First-principles data

Crystal & Symmetry & Case & experimental value & Method & Remark & Result \\
\hline
TiNi6Ir2Si3 & Pm, monoclinic & - & - & GGA-PBEsol & - & DOS near E_F (about ±0.4 eV) 0.475 states/eV per atom \\
cubic CoGe & - & - & - & GGA-PBEsol & doubtful: it includes the strain energy of another functional's geometry & relative total energy (C2/m phase taken as zero) -14.71 meV atom⁻¹ \\
HgCdSSe & R3m, rhombohedral & - & - & HSE & - & theoretical direct band gap 0.770 eV \\
InSc6N7 & R-3m, rhombohedral & at p = 4 GPa & - & PET-MAD-S 1.6 (machine-learned potential) & - & volume 11 A^3/atom \\
rutile NbO2 & - & - & NbO2 (I41/a): volume 11.71 Å³/atom (diffraction) & LDA & - & volume 11 A^3/atom \\
HfZr3O8 & Amm2 & - & - & GGA-PBE & - & longest center-to-vertex distance in the Zr coordination polyhedron 2.077 angstrom \\
Sn2NBr & - & sheet, in-plane uniaxial ε = +1.6%, ⊥ shortest lattice translation & - & PET-OMAD-S+D3(BJ) (machine-learned potential) & - & strain-induced change in total energy 0.874 meV atom⁻¹; in-plane uniaxial stress (+ tensile, − compressive) 0.818 N/m \\
CaBa2As2 & Cmc2_1, orthorhombic & +2.4% equibiaxial strain in (001) & - & PBE+D3 & - & theoretical bandgap energy 1.1 eV \\
AgVLu & Fmm2, orthorhombic & in the unit cell of LuVCd & - & revPBE & - & DOS near E_F (about ±0.4 eV) 0.919 states/eV per atom; maximum spin magnetic moment on a single atom 2.720 μB \\
Ir3Ti3GeSi2 & P-62m, hexagonal & - & - & PET-OMat-S (machine-learned potential) & - & formation enthalpy -0.9 eV atom⁻¹ \\
double perovskite MoCoBa2O6 & - & at p = 10 GPa & MoCoBa2O6 (Fm-3m) at ambient pressure: volume 13.22 Å³/atom (diffraction) & GGA-PBEsol & - & volume 12 A^3/atom \\
InNiLi2F7 & Imma, orthorhombic & - & - & PBE+U & - & maximum spin magnetic moment on a single atom 1.830 μB \\
zinc blende BN & - & uniaxial strain ε = -1.5% along [111] & - & CHGNet 0.3.0 (machine-learned potential) & - & lowest optical phonon frequency at Γ (imaginary shown as negative) 754.1 cm⁻¹ \\
AlN & - & - & electronic permittivity 4.6, refractive index 2.15 (at 413.3 nm) & LDA & - & lowest optical phonon frequency at Γ (imaginary shown as negative) 238.2 cm⁻¹; ⟨ε_∞⟩ 4.495; zero-frequency electronic refractive index (directional average) 2.120; birefringence (n_e − n_o) 0.051 \\
WSeTe & P-3m1, trigonal & - & - & LDA & - & theoretical direct band gap 1.389 eV \\
HfNbSi2 & Cmmm & - & - & GGA-PBEsol & doubtful: it includes the strain energy of another functional's geometry & formation enthalpy -0.5 eV atom⁻¹ \\
LiNaCl2 & P4/mmm, tetragonal & - & - & HSE & - & theoretical bandgap energy 7.0 eV \\
ZnMg2O3 & I4/mmm, tetragonal & under uniaxial strain of +1.6% in the [100] direction, other dimensions fixed & - & SevenNet-0 (machine-learned potential) & without LO-TO splitting & highest Γ-point phonon frequency 548 cm⁻¹ \\
Ti2SrBaO6 & P4/mmm, tetragonal & shear strain of +3% between the [110] and [001] directions & - & r²SCAN & - & strain-induced change in total energy 3.845 meV atom⁻¹; shear stress σ_s 3.475 GPa \\
CuAl2-type CrSb2 & - & antiferromagnetic order between adjacent (001) planes & CrSb2 (Pnnm): volume 22.59 Å³/atom (diffraction) & GGA-PBEsol & - & volume 19 A^3/atom \\
MoW2S6 & - & sheet, in-plane strain: +1%, biaxial & - & GGA-PBE & - & average electron effective mass 0.35 m0 \\
K6OBr4 & R-3c, rhombohedral & - & - & r²SCAN & - & formation enthalpy -1.8 eV atom⁻¹ \\
Ti3WO8 & C2/m, monoclinic & +1% equibiaxial strain in (001) & - & r²SCAN & - & volume 11 A^3/atom \\
γ-Ge3N4 & Fd-3m & - & Ge3N4 (phase not stated): formation enthalpy -15.1 kcal/mol (298 K) & MACE-MPA-0 (machine-learned potential) & - & formation enthalpy 0.0 eV atom⁻¹ \\